DFT results

C15 HfZn2 (Fd-3m); DFT-r2SCAN; Poisson's ratio (Hill average) 0.267; longitudinal speed of sound in a polycrystal 4.470 km/s; transverse speed of sound in a polycrystal 2.519 km/s; elastic Debye temperature 330.5 K; vs expt.: Debye temperature = 289 K (cubic Laves, MgCu2 type, calorimetric, low-temperature heat capacity)
BiPb2TaO6 (C2/m, monoclinic); mBJ; hole mass (harmonic mean over directions) 0.528 m_e
NiMoAl10 (P312, trigonal), (0001) in-plane biaxial strain of -1.5%, no out-of-plane cell relaxation; PET-MAD-S 1.6 (machine-learned potential); energy relative to the unstrained cell 5.952 meV/atom; mean in-plane stress, positive in tension -4.636 GPa
Ga5AlN6 (P31m, trigonal), -1% uniaxial strain parallel to [11-20]; DFT (LDA); mean electron effective mass 0.19 m_e
SiC (P63/mmc), at 8 GPa; rev-vdW-DF2; lowest optical phonon at the zone centre (negative if imaginary) 27.29 cm⁻¹
In2GaAlO6 (P-6m2, hexagonal); SevenNet-l3i5 (machine-learned potential) (remark: without LO-TO splitting); highest zone-center phonon frequency 678 cm-1
SiAl2 (I4/mmm, tetragonal); LAK; density of states within about 0.2 eV of the Fermi level 0.371 states/eV per atom
rutile HfO2 (P42/mnm); WC; computed band gap 3.93 eV; vs expt.: HfO2 (phase not stated): band gap = 5.9 eV
AlB3N3P (Cm, monoclinic), -1.5% uniaxial strain parallel to [001]; DFT (LDA); density of states within about 0.4 eV of the Fermi level 0.113 states/eV per atom; energy relative to the unstrained cell 2.173 meV/atom; uniaxial stress, positive in tension -4.915 GPa
Al2NP (P3m1, trigonal); PET-OMAD-S (machine-learned potential); formation energy -0.70 eV/atom
wurtzite SiGe; PET-OMAD-S (machine-learned potential); elastic constant C44 40.47 GPa; Poisson's ratio (Hill average) 0.246; Vickers hardness (empirical estimate) 7.118 GPa; longitudinal speed of sound in a polycrystal 5.952 km/s; transverse speed of sound in a polycrystal 3.456 km/s; elastic Debye temperature 412.6 K
YSc2Ga2N5 (R3m, rhombohedral); DFT-PBEsol; formation energy -1.21 eV/atom
GaAlN2 (P3m1, trigonal); DFT-PBEsol; lowest optical phonon at the zone centre (negative if imaginary) 181.3 cm⁻¹; mean electronic relative permittivity 5.130; long-wavelength refractive index (mean over directions) 2.265; birefringence (extraordinary less ordinary index) 0.040; vs expt.: Al0.5Ga0.5N (alloy, P63mc): electronic permittivity = 4.4 (film, in the basal plane, infrared ellipsometry)
Si2CGe (Cm, monoclinic), ε_biax = -1.2% in the (010) plane; DFT-PBEsol; computed band gap 0.00 eV
Pt4GeSi3 (Pm, monoclinic), ε_biax = -1.2% in the (100) plane; PET-OMat-S (machine-learned potential); volume 15.6 Å³/atom
Fe6ZnGa (P2/m, monoclinic); DFT-PBE; volume 12.2 Å³/atom
PbSi3C2Ge2 (P3m1, trigonal); MACE-MPA-0 (machine-learned potential) (remark: doubtful: it includes the strain energy of another functional's geometry); formation energy 0.23 eV/atom
Pb4S2SeTe (Pm, monoclinic), ε_biax = +2.25% in the (100) plane; DFT-PBE; computed band gap 0.23 eV
CuAuSn (I4/mmm, tetragonal); DFT-PBEsol; formation energy -0.12 eV/atom
1T-titanium(IV) selenide, under an applied pressure of 2 GPa; r2SCAN+rVV10; density of states within about 0.2 eV of the Fermi level 0.226 states/eV per atom; mean Fermi velocity 3.674 10⁵ m/s
In3TeSeS, sheet; DFT-PBEsol; computed smallest direct gap 1.488 eV
skutterudite nickel triphosphide; DFT-r2SCAN; density of states within about 0.4 eV of the Fermi level 0.405 states/eV per atom
GeHfCSn (R3m, rhombohedral); DFT-PBE; volume 20.0 Å³/atom
Sr2RuNbO6 (I4/m); DFT-PBEsol; formation energy -2.74 eV/atom